{"compound": "orthorhombic plumbous bromide", "space_group": "Cmce", "system": "+3% (001) biaxial strain, out-of-plane dimension fixed", "method": "rev-vdW-DF2", "computed E_gap [eV]": 2.37, "lab value": "unstrained PbBr2 (Pnma): band gap = 4.23 eV (from exciton spectrum)"}
{"compound": "monoclinic Sc2OSeTe", "space_group": "Cm", "method": "MACE-MPA-0 (machine-learned potential)", "highest Γ-point phonon frequency of the simulation cell [cm^-1]": 424.8}
{"compound": "LaNbO4", "space_group": "P-4m2", "method": "LDA (VWN)", "computed min. direct gap [eV]": 2.040, "lab value": "LaNbO4 (monoclinic fergusonite, C2/c): band gap = 4.35 eV (powder, UV-vis diffuse reflectance)"}
{"compound": "orthorhombic CoMnP", "space_group": "Pnma", "system": "under biaxial strain of -0.75% in the (001) plane", "method": "DFT-PBE", "mean density of states in a window of roughly ±0.4 eV centred on E_F [states/eV per atom]": 0.499, "spin polarization near the Fermi level [%]": -19.25, "largest local magnetic moment (spin contribution) [μB]": 2.702, "energy difference ΔE with respect to the unstrained lattice [meV atom⁻¹]": 1.518, "average of the two in-plane principal stresses (tension taken as positive) [GPa]": -2.671}
{"compound": "SnGe", "space_group": "F-43m", "system": "at 1 GPa", "method": "GFN1-xTB (tight binding)", "cell volume per atom [Å³ per atom]": 27.9}
{"compound": "trigonal AlGaAs2", "space_group": "P-3m1", "method": "MACE-MPA-0 (machine-learned potential)", "remark": "without LO-TO splitting", "highest phonon wavenumber at q = 0 (without LO–TO splitting) [cm^-1]": 221}
{"compound": "w-BN", "space_group": "P63mc", "system": "+3% biaxial strain in the (0001) plane, other dimensions held", "method": "DFT-r2SCAN", "static ε_r": 7.2, "lab value": "unstrained BN (phase not stated): static permittivity = 4.1 (ceramic, at 1 MHz)"}
{"compound": "tetragonal TiNiY2O6", "space_group": "P4/mmm", "method": "MACE-MPA-0 (machine-learned potential)", "remark": "not the ground state", "lowest Γ-point phonon frequency excluding acoustic modes (imaginary reported as negative) [cm^-1]": -149.6}